Simulation summary

AgCuSe [C2/m] by DFT (r2SCAN) → mean atomic volume 20.0 Å3/atom; vs measured: AgCuSe (Pmmn): volume = 17.57 Å³/atom (diffraction)
niobium zinc nitride (Nb3ZnN) [Cmcm, No. 63] by DFT (r2SCAN) → mean atomic volume 14.4 Å3/atom
TaRh6Sn [P4/mmm] by DFT (r2SCAN) → mean atomic volume 14.8 Å3/atom
Ba2Ga intermetallic [Pnma, No. 62] by DFT (r2SCAN) → mean atomic volume 40.8 Å3/atom
arsenic triacetate [R3c, No. 161] by r²SCAN+rVV10 → mean atomic volume 10.0 Å3/atom; vs measured: volume = 11.02 Å³/atom (diffraction)
Sr2PdPt3Bi4 [P-4m2] by r²SCAN+rVV10 → mean atomic volume 25.3 Å3/atom
barium vanadium phosphide (BaV2P2) [I4/mmm, No. 139] by DFT (r2SCAN) → mean atomic volume 20.2 Å3/atom
potassium cadmium plutonium chloride (KCdPuCl6) [P-31c, No. 163] by r²SCAN+U → mean atomic volume 31.7 Å3/atom